| compound | symmetry | system | functional | remark | result | experimental value |
|---|---|---|---|---|---|---|
| Hf3Au | Pm-3n | - | rMS-RPBEl | - | formation enthalpy -0.36 eV per atom | - |
| TiAl6 | C2/m, no. 12 | - | BEEF-vdW | - | atomic volume 16.4 A^3/atom | - |
| SrCdOSe | P6_3mc, no. 186 | in the BaCdOSe lattice | HSE06 | - | computed Eg^dir 2.269 eV | - |
| PbGe5Si2 | Pmm2, no. 25 | - | r2SCAN | - | atomic volume 24.0 A^3/atom | - |
| tetragonal lanthanum vanadate | - | - | PBEsol | - | shear modulus (VRH average) 34.82 GPa; Young's modulus E in the Hill approximation 94.97 GPa; second-order elastic constant C11 198.8 GPa; second-order elastic constant C12 38.21 GPa; second-order elastic constant C13 77.83 GPa; second-order elastic constant C33 297.0 GPa | - |
| RbSnAs | P3m1, no. 156 | - | PET-MAD-S 1.6 (machine-learned potential) | - | second-order elastic constant C44 17.21 GPa; Poisson's ratio (Voigt–Reuss–Hill average) 0.254; isotropic aggregate VP 3.263 km s⁻¹; polycrystalline shear wave velocity 1.873 km s⁻¹; elastic Debye temperature θD 192.2 K | - |
| YTiPt4Al2 | P-6m2, no. 187 | - | r2SCAN | - | D(E) averaged from about 0.2 eV below to about 0.2 eV above EF 0.623 states/eV per atom | - |
| Cs2PdSe2 | Immm | - | GW (G₀W₀@r2SCAN) | - | computed Eg^dir 2.532 eV | - |
| NiAs-type ScTe | P63/mmc | - | OFR2 | - | formation enthalpy -1.28 eV per atom | - |
| CsKRbLaI6 | R3, no. 146 | - | SevenNet-0 (machine-learned potential) | - | atomic volume 58.0 A^3/atom | - |
| W2GaC | P6_3/mmc, no. 194 | under 4.5 GPa pressure | HSE06 | - | computed bandgap 0.00 eV | - |
| Ta3WAs4 | C2, no. 5 | - | HSE06 | - | atomic volume 16.8 A^3/atom | - |
| Sr2RuGa | R3m, no. 160 | under 4.5 GPa pressure | HSE06 | without LO-TO splitting | highest optical phonon frequency at Γ 271 cm-1 | - |
| In2S2Se | I41md | - | LDA | - | formation enthalpy -0.53 eV per atom | - |
| Cu5Sn2 | P4/mmm, no. 123 | - | HSE06 | - | computed bandgap 0.00 eV | - |
| TaPd2 | Immm, no. 71 | (100) plane strained biaxially by -0.75% | SCAN+rVV10 | - | atomic volume 15.1 A^3/atom | unstrained TaPd2 (Immm): volume = 15.36 Å³/atom (diffraction) |
| MgSeO4 (magnesium selenate) | I-4, no. 82 | (001) plane strained biaxially by -0.75% | r2SCAN | without LO-TO splitting | highest optical phonon frequency at Γ 914 cm-1 | - |
| HfNb2 | Cmmm, no. 65 | - | HSE06 | - | D(E) averaged from about 0.2 eV below to about 0.2 eV above EF 0.895 states/eV per atom | - |
| PbCd2SSe2 | P3m1, no. 156 | - | r2SCAN-L | - | formation enthalpy -0.66 eV per atom | - |
| AlRu2B2 | P4/mbm | - | PBEsol | - | bulk modulus 286 GPa | - |
| HfPtAl | P6_3/mmc, no. 194 | - | LDA | doubtful: it includes the strain energy of another functional's geometry | formation enthalpy -0.91 eV per atom | - |
| PtTe3 | P4/mmm, no. 123 | - | HSE06 | doubtful: it includes the strain energy of another functional's geometry | formation enthalpy 0.04 eV per atom | - |
| Mg6TiO8 | Fm-3m | -0.75% uniaxial strain along [001] | PBEsol | - | E_strain 0.431 meV per atom; uniaxial stress (tension positive) -1.614 GPa | - |
| ZrMoN | P4/nmm, no. 129 | - | r2SCAN | without LO-TO splitting | highest optical phonon frequency at Γ 554 cm-1 | - |
| CuSb | Fm-3m, no. 225 | - | HSE06 | - | computed bandgap 0.00 eV | - |
| Ni2In-type MnCoGe | - | - | HSE06 | without LO-TO splitting | highest optical phonon frequency at Γ 267 cm-1 | - |
| Ba2TiTaO6 | P4/mmm, no. 123 | in the Ba2ZrTaO6 lattice | PBEsol+DMFT | - | computed bandgap 0.00 eV | - |
| Ti2TaNbGe2 | P-4m2, no. 115 | in the Sc2TaNbGe2 lattice | optB86b-vdW | - | D(E) averaged from about 0.2 eV below to about 0.2 eV above EF 0.733 states/eV per atom | - |
| BaCaPt2O6 | Amm2, no. 38 | - | r2SCAN | - | atomic volume 12.6 A^3/atom | - |
| ScSbSe | P4/nmm, no. 129 | - | SOGGA | without LO-TO splitting | highest optical phonon frequency at Γ 262 cm-1 | - |
| Co2Pd5Pt | I4/mmm, no. 139 | - | PBEsol | - | atomic volume 13.8 A^3/atom | - |
| ZrRhAl5 | P4/mmm, no. 123 | - | HISS | - | bulk modulus 128 GPa | - |